Simulation summary

Formula	Symmetry	System	Functional	Remark	Result	experiment
Ni₂CoHfSi₄	Pm	-	GGA-PBEsol	-	unit-cell parameter a 5.252 angstrom; unit-cell parameter b 3.658 angstrom; lattice parameter c 5.469 angstrom; mass density 7.549 g cm⁻³; average nearest-neighbor distance 2.319 angstrom; β (conventional cell) 102.0 deg	-
Co₃Ti₃Si₂Ge	P6̄	(0001)-plane biaxial strain: -1%	GGA-PBE	-	unit-cell parameter a 6.028 angstrom; lattice parameter c 3.738 angstrom; mass density 6.342 g cm⁻³; average nearest-neighbor distance 2.409 angstrom; minimum distance from Ti to its nearest neighbors 2.565 angstrom; longest Ti bond length in the first coordination shell 3.150 angstrom	-
ordered Ga₀.₂Al₀.₈As	Imm2	+1% axial strain in the [001] direction	DFT-LDA	without LO-TO splitting	highest phonon wavenumber at q = 0 (without LO–TO splitting) 366 cm^-1	-
ZnRu₂Ni	P4/mmm	-	MACE-MPA-0 (machine-learned potential)	-	Hill shear modulus 53.99 GPa; modulus of elasticity (Hill average) 147.6 GPa; C11 236.7 GPa; C12 181.6 GPa; C13 153.9 GPa; C33 220.2 GPa	-
SnGeSi6	Pm	-	DFT-LDA	-	atomic volume 21.3 Å^3/atom	-
tetragonal titanium hydride	-	-	GGA-PBEsol	-	ρ0λ within the basal plane 15.62 10⁻¹⁶ Ω m²; out-of-plane (c-axis) ρλ product 14.13 10⁻¹⁶ Ω m²	-
Cu₈Ag₂TaY	R3m	(0001)-plane biaxial strain: +2%	SevenNet-l3i5 (machine-learned potential)	-	elastic strain energy 6.459 meV per atom; average in-plane stress (σxx + σyy)/2 (tensile > 0) 3.535 GPa	-
ordered Hf₀.₅Zr₀.₅Se₂	-	2D form	r²SCAN	doubtful	electron effective mass 0.36 m_0	-
TiCdTl₂Te₄	I4̄2m	-	GGA-PBEsol	-	computed bandgap energy 0.94 eV	-
BiCoTe	P2/m	-1.2% axial strain in the [100] direction	GGA-PBE	-	average DOS within approximately ±0.2 eV of the Fermi level 0.555 states/eV per atom; elastic strain energy 0.836 meV per atom; uniaxial normal stress (compression negative) -1.016 GPa	-
ordered Sn₀.₅Ge₀.₁₂₅Si₀.₃₇₅	Pmm2	-	GGA-PBE	-	ΔEf 0.12 eV atom⁻¹	-
In₂Sc₂YN₅	Cmcm	-	HSE	-	computed bandgap energy 1.68 eV	-
zincblende Si₀.₅Ge₀.₅	-	(001)-plane biaxial strain: +0.75%	Tersoff (force field)	-	elastic strain energy 1.130 meV per atom; average in-plane stress (σxx + σyy)/2 (tensile > 0) 1.126 GPa	-
cobalt aluminide (CoAl)	P6̄m2	-	GGA-PBE	-	average DOS within approximately ±0.2 eV of the Fermi level 0.646 states/eV per atom; average vF 4.461 10⁵ m/s; spin polarization near the Fermi level -19.73 %; highest spin moment of any atom 0.695 μ_B	-
ruthenium diselenide (RuSe₂)	Pnnm	at the lattice parameters of FeSe₂	GGA-PBEsol	-	computed bandgap energy 0.59 eV	unstrained RuSe2 (Pa-3): optical gap 1.0 eV (298 K)
ReMoSe₄	P6̄m2	-	LAK	-	average DOS within approximately ±0.2 eV of the Fermi level 0.585 states/eV per atom	-
Ge₁₁Si	P3m1	-	GGA-PBEsol	-	atomic volume 22.5 Å^3/atom	-
ZnSn₄S₅	I4/mmm	1.5 GPa	r2SCAN+rVV10	-	atomic volume 23.1 Å^3/atom	-
Cu₃Ru₂	R3̄m	(0001) plane strained biaxially by -1.5%, remaining dimensions unchanged	GGA-PBEsol	-	average DOS within approximately ±0.2 eV of the Fermi level 0.754 states/eV per atom; elastic strain energy 10.45 meV per atom; average in-plane stress (σxx + σyy)/2 (tensile > 0) -9.048 GPa	-
ilmenite cadmium titanate	-	-	GGA-PBEsol	without LO-TO splitting	highest phonon wavenumber at q = 0 (without LO–TO splitting) 675 cm^-1	highest zone-centre phonon 694 cm⁻¹ (powder, Raman spectroscopy)
W5Si3	I4/mcm	+1% uniaxial strain along [001]	DFT-LDA	-	average DOS within approximately ±0.4 eV of the Fermi level 0.555 states/eV per atom; elastic strain energy 1.672 meV per atom; uniaxial normal stress (compression negative) 3.283 GPa	-
ordered AlP₀.₅As₀.₅	Pm	-	GGA-PBE	-	atomic volume 22.2 Å^3/atom	-
TiSiO4	Cmmm	-2.25% uniaxial strain along [100]	RPBE	-	elastic strain energy 6.082 meV per atom; uniaxial normal stress (compression negative) -8.984 GPa	-
ordered In₀.₅Ga₀.₅Sb	P3m1	+3% strain along [11̄00], no Poisson relaxation	GGA-PBE	-	lowest zone-center optical phonon frequency (negative if imaginary) 31.86 cm^-1	-